Calculated properties

r²SCAN run on Cd4PbS3Se2 (I4mm) finished: lattice constant a = 4.046 Å, lattice constant c = 27.92 Å, density = 6.619 g/cm³, mean distance to the nearest neighbour = 2.698 Å
HSE06 run on CuMnO2 (P-1), ε_[100] = -1%, uniaxial finished: lattice constant a = 2.850 Å, lattice constant b = 3.179 Å, lattice constant c = 5.904 Å, density = 5.383 g/cm³, mean distance to the nearest neighbour = 1.861 Å, shortest distance from Mn to its first shell of neighbours = 1.911 Å [measured: CuMnO2 (triclinic distorted delafossite, C-1 setting, P-1): a = 5.575, b = 2.88, c = 5.893 Å (2 K, neutron powder diffraction, on the paper's own axes); unstrained CuMnO2 (crednerite, C2/m): density 5.34 g/cm³]
HSE06 run on Cl2O2Sr2Zn (C2/m) finished: lattice constant a = 11.50 Å, lattice constant b = 3.946 Å, lattice constant c = 7.490 Å, density = 3.932 g/cm³, mean distance to the nearest neighbour = 2.342 Å, β of the conventional cell = 121.4 °
r²SCAN run on BeSb2Si (Fdd2) finished: lattice constant a = 8.237 Å, lattice constant b = 8.244 Å, lattice constant c = 11.63 Å, density = 4.719 g/cm³, mean distance to the nearest neighbour = 2.488 Å
r²SCAN run on Al3N2Sc9 (P-3m1), at 8 gigapascals finished: lattice constant a = 6.105 Å, lattice constant c = 7.489 Å, density = 3.528 g/cm³, mean distance to the nearest neighbour = 2.341 Å, shortest distance from Al to its first shell of neighbours = 3.047 Å, longest distance from Al to its first shell of neighbours = 3.066 Å
r²SCAN run on B6Ir21Sn2 (Fm-3m) finished: lattice constant a = 11.50 Å, density = 18.97 g/cm³, mean distance to the nearest neighbour = 2.321 Å, shortest distance from Ir to its first shell of neighbours = 2.254 Å, longest distance from Ir to its first shell of neighbours = 2.709 Å
r²SCAN run on CuNiSiSr (P6_3mc) finished: lattice constant a = 4.060 Å, lattice constant c = 10.60 Å, density = 5.221 g/cm³, mean distance to the nearest neighbour = 2.526 Å, shortest distance from Cu to its first shell of neighbours = 2.398 Å, longest distance from Cu to its first shell of neighbours = 2.450 Å
PBEsol run on HgMg3S3Te (P3m1) finished: lattice constant a = 4.187 Å, lattice constant c = 13.53 Å, density = 4.019 g/cm³, mean distance to the nearest neighbour = 2.506 Å
r²SCAN run on MgPdPt4Sb (P4/mmm) finished: lattice constant a = 3.963 Å, lattice constant c = 7.538 Å, density = 14.49 g/cm³, mean distance to the nearest neighbour = 2.710 Å
r²SCAN run on VSe (P63/mmc), -1% biaxial strain in the (0001) plane (remark: not the ground state) finished: lattice constant a = 3.751 Å, lattice constant c = 6.248 Å, density = 5.667 g/cm³, mean distance to the nearest neighbour = 2.670 Å, shortest distance from V to its first shell of neighbours = 2.670 Å, longest distance from V to its first shell of neighbours = 3.124 Å [measured: unstrained VSe (NiAs type, P63/mmc): a = 3.66, c = 5.95 Å (298 K)]
r2SCAN+D3(BJ) run on AsS2 (P-3m1) finished: lattice constant a = 3.429 Å, lattice constant c = 5.876 Å, density = 3.860 g/cm³, mean distance to the nearest neighbour = 2.454 Å
r²SCAN run on Co3Lu2NiSi4 (C222) finished: lattice constant a = 5.393 Å, lattice constant b = 9.608 Å, lattice constant c = 5.394 Å, density = 8.291 g/cm³, mean distance to the nearest neighbour = 2.382 Å